{"formula": "MgVF6", "sg": "C2/m", "case": "+2% biaxial strain in the (100) plane", "xc": "HSE06", "cell volume per atom [A^3/atom]": 15}
{"formula": "C3BrN", "sg": "P21/m", "xc": "rev-vdW-DF2", "cell volume per atom [A^3/atom]": 19}
{"formula": "BaYCo2O5", "sg": "P4/mmm", "case": "spins alternating (001) planes", "xc": "r2SCAN", "cell volume per atom [A^3/atom]": 12, "measured": "BaYCo2O5 (P4/mmm): volume 12.61 Å³/atom (diffraction)"}
{"formula": "FePd7", "sg": "Fm-3m", "xc": "PBEsol", "cell volume per atom [A^3/atom]": 14}